Computed values

Compound	Symmetry	Case	Functional	Lattice constant a [Å]	Lattice constant c [Å]	Density [g/cm³]	Mean distance to the nearest neighbour [Å]	Shortest distance from Pb to its first shell of neighbours [Å]	Longest distance from Pb to its first shell of neighbours [Å]	experimental value
TaPbSe₂	P6̄m2, hexagonal	-3% uniaxial strain along [11-20]	DFT-PBEsol	3.419	9.375	9.754	2.677	3.017	3.017	unstrained TaPbSe2 (P-6m2): a = 3.447, c = 9.353 Å (295 K, powder X-ray diffraction)